{"formula": "Sc3SbIn2F14", "sg": "Imm2", "case": "at 15 GPa", "xc": "r²SCAN", "unit cell dimension a [Å]": 6.415, "lattice constant b [Å]": 7.960, "unit-cell edge length c [Å]": 10.29, "D_calc [g/cm^3]": 4.754, "average nearest-neighbor distance [Å]": 2.082, "shortest bond length from F to its first coordination sphere [Å]": 1.942}
{"formula": "MgCu2SiSe4", "sg": "Pmn21", "case": "-1% uniaxial deformation along [010]", "xc": "HSE06", "unit cell dimension a [Å]": 8.008, "lattice constant b [Å]": 6.763, "unit-cell edge length c [Å]": 6.545, "D_calc [g/cm^3]": 4.641, "average nearest-neighbor distance [Å]": 2.353, "shortest bond length from Se to its first coordination sphere [Å]": 2.278, "lab value": "MgCu2SiSe4 (Pmn21): a = 7.953, b = 6.797, c = 6.507 Å (293 K, diffraction, on the paper's own axes); unstrained MgCu2SiSe4 (orthorhombic, Pmn21): density = 4.676 g/cm³ (single crystal, calculated from X-ray cell)"}
{"formula": "CaSnC2O6", "sg": "R-3", "case": "+1.5% biaxial strain in the (0001) plane", "xc": "HSE06", "unit cell dimension a [Å]": 5.186, "unit-cell edge length c [Å]": 17.32, "D_calc [g/cm^3]": 3.443, "average nearest-neighbor distance [Å]": 1.522, "shortest bond length from O to its first coordination sphere [Å]": 1.287, "distance from oxygen to the furthest atom in its first coordination sphere [Å]": 1.287}
{"formula": "NaCl-type HgSe", "case": "at 6 GPa", "xc": "r²SCAN", "unit cell dimension a [Å]": 5.609, "D_calc [g/cm^3]": 10.52, "average nearest-neighbor distance [Å]": 2.804, "shortest bond length from Se to its first coordination sphere [Å]": 2.804, "distance from selenium to the furthest atom in its first coordination sphere [Å]": 2.804, "volume strain εV [%]": -7.184, "lab value": "HgSe (tiemannite, F-43m) at ambient pressure: density = 8.239 g/cm³ (calculated from X-ray cell)"}
{"formula": "Pb8S5SeTe2", "sg": "P2/m", "case": "+4.5% uniaxial strain along [001]", "xc": "HSE06", "unit cell dimension a [Å]": 7.438, "lattice constant b [Å]": 4.262, "unit-cell edge length c [Å]": 15.03, "D_calc [g/cm^3]": 7.622, "average nearest-neighbor distance [Å]": 3.023, "shortest bond length from S to its first coordination sphere [Å]": 2.976}
{"formula": "C7H8Cl2O4", "sg": "C2", "xc": "HSE06+D3", "unit cell dimension a [Å]": 14.17, "lattice constant b [Å]": 8.931, "unit-cell edge length c [Å]": 9.801, "D_calc [g/cm^3]": 1.582, "average nearest-neighbor distance [Å]": 1.217, "lattice angle β of the conventional cell [degrees]": 129.8, "lab value": "a = 14.253, b = 8.979, c = 9.711 Å (single crystal, 100 K, single-crystal X-ray diffraction, on the paper's own axes)"}
{"formula": "CrIBr2", "sg": "C2", "case": "ferromagnetic configuration", "xc": "r²SCAN+rVV10", "unit cell dimension a [Å]": 6.571, "lattice constant b [Å]": 11.19, "unit-cell edge length c [Å]": 6.726, "D_calc [g/cm^3]": 4.738, "average nearest-neighbor distance [Å]": 2.561, "lattice angle β of the conventional cell [degrees]": 106.2}
{"formula": "RuCoCu2Al6", "sg": "P3m1", "xc": "r²SCAN", "unit cell dimension a [Å]": 4.094, "unit-cell edge length c [Å]": 9.986, "D_calc [g/cm^3]": 5.143, "average nearest-neighbor distance [Å]": 2.435}
{"formula": "Rh7Al", "sg": "Fm-3m", "xc": "PBEsol", "unit cell dimension a [Å]": 7.552, "D_calc [g/cm^3]": 11.53, "average nearest-neighbor distance [Å]": 2.670}
{"formula": "In4Ga2Te3Se3", "sg": "P3m1", "case": "ε_biax = -1.2% in the (0001) plane", "xc": "HSE06+D3", "unit cell dimension a [Å]": 4.044, "unit-cell edge length c [Å]": 26.19, "D_calc [g/cm^3]": 5.455, "average nearest-neighbor distance [Å]": 2.648, "shortest bond length from In to its first coordination sphere [Å]": 2.610, "distance from indium to the furthest atom in its first coordination sphere [Å]": 2.789}
{"formula": "C5H4N2O3S2", "sg": "P-1", "case": "at 0.5 GPa", "xc": "r²SCAN+D3(BJ)", "remark": "doubtful: the cell may not be fully relaxed", "unit cell dimension a [Å]": 5.734, "lattice constant b [Å]": 7.304, "unit-cell edge length c [Å]": 8.830, "lab value": "C5H4N2O3S2 (P-1): a = 5.833, b = 7.459, c = 9.197 Å (293 K, X-ray diffraction, on the paper's own axes)"}
{"formula": "tellurite (TeO2)", "case": "ε_biax = -3% in the (001) plane", "xc": "HSE06+D3", "unit cell dimension a [Å]": 5.303, "lattice constant b [Å]": 5.422, "unit-cell edge length c [Å]": 12.66, "D_calc [g/cm^3]": 5.823, "average nearest-neighbor distance [Å]": 1.896, "shortest bond length from Te to its first coordination sphere [Å]": 1.893, "lab value": "TeO2 (Pbca): a = 5.464, b = 5.607, c = 12.035 Å (diffraction, on the paper's own axes); unstrained TeO2 (tellurite, Pbca): density = 5.9 g/cm³ (specific gravity of mineral)"}
{"formula": "ZrTi7Au2Ag2", "sg": "I4mm", "case": "+2.25% biaxial strain in the (001) plane", "xc": "r²SCAN", "unit cell dimension a [Å]": 4.368, "unit-cell edge length c [Å]": 22.39, "D_calc [g/cm^3]": 8.052, "average nearest-neighbor distance [Å]": 2.837, "shortest bond length from Zr to its first coordination sphere [Å]": 2.936, "distance from zirconium to the furthest atom in its first coordination sphere [Å]": 3.090}
{"formula": "HfZr2TiN2", "sg": "Pm", "xc": "r²SCAN", "unit cell dimension a [Å]": 5.276, "lattice constant b [Å]": 3.222, "unit-cell edge length c [Å]": 5.286, "D_calc [g/cm^3]": 8.076, "average nearest-neighbor distance [Å]": 2.176, "lattice angle β of the conventional cell [degrees]": 91.84}
{"formula": "MnFe3", "sg": "Pmma", "case": "+3% uniaxial strain along [100]", "xc": "PBEsol", "unit cell dimension a [Å]": 4.041, "lattice constant b [Å]": 3.946, "unit-cell edge length c [Å]": 5.473, "D_calc [g/cm^3]": 8.466, "average nearest-neighbor distance [Å]": 2.393, "shortest bond length from Mn to its first coordination sphere [Å]": 2.380}
{"formula": "Pb3SnS4", "sg": "Cmmm", "case": "at 1.5 GPa", "xc": "r²SCAN", "unit cell dimension a [Å]": 8.329, "lattice constant b [Å]": 11.78, "unit-cell edge length c [Å]": 4.164, "D_calc [g/cm^3]": 7.062, "average nearest-neighbor distance [Å]": 2.927, "shortest bond length from S to its first coordination sphere [Å]": 2.910}